First-principles data

* chalcopyrite MgGeAs2: r²SCAN electronic contribution to the dielectric constant from r2SCAN 9.93
* TlPt2S3 (space group P-3m1): r²SCAN electronic contribution to the dielectric constant from r2SCAN 12.21
* Sr2PdO3 (space group Immm): r²SCAN electronic contribution to the dielectric constant from r2SCAN 5.08
* Cs2PbO2 (space group P-1): r²SCAN electronic contribution to the dielectric constant from r2SCAN 3.74
* Rb2HgSnTe4 (space group I-42m): r²SCAN electronic contribution to the dielectric constant from r2SCAN 7.05
* tetragonal GeO2: r²SCAN electronic contribution to the dielectric constant from r2SCAN 3.99 [lab value: electronic permittivity = 4.1 (in the basal plane)]
* cubic BP: r²SCAN electronic contribution to the dielectric constant from r2SCAN 8.74 [lab value: electronic permittivity = 8.6 (zincblende)]
* Cu2ZnSiTe2Se2 (space group P1): r²SCAN electronic contribution to the dielectric constant from r2SCAN 9.72